- La5 O9 Y1 in P3m1, under biaxial strain of +1.5% in the (11-20) plane, other dimensions fixed: PBE0@PBE (remark: doubtful) calculated band gap 6.5 eV
- Cl2 Pb1, two-dimensional crystal, uniaxial ε = -0.5% along the shortest lattice translation: hybrid DFT (HSE06) calculated band gap 4.1 eV
- PtPb4 in P4/nbm, -0.75% biaxial strain in the (100) plane: DFT (PBEsol) calculated band gap 0.0 eV; vs experiment: unstrained PtPb4 (P4/nbm): band gap 0 eV (a metal, no gap)
- Al2 Ba1 O6 Zr1 in P4/mmm: AM05 calculated band gap 1.7 eV
- zincblende SiC, under biaxial strain of +2% in the (001) plane, other dimensions fixed: GW (G₀W₀@LDA) calculated band gap 2.1 eV; vs experiment: unstrained SiC (3C, F-43m): band gap 2.4 eV (indirect)
- Ag1 K5 S3 in P-62m, -3% (0001) biaxial strain: DFT (PBE) calculated band gap 1.2 eV
- Al1 Ga1 O3 in Pmn21, +0.5% (001) biaxial strain: DFT (r2SCAN) calculated band gap 3.1 eV; vs experiment: Al1 Ga1 O3 (alloy, R-3c): band gap 6.45 eV (film, XPS energy-loss onset)
- Cl6 Na1 Pb2 Rb1 in P4/mmm: HSEsol calculated band gap 2.2 eV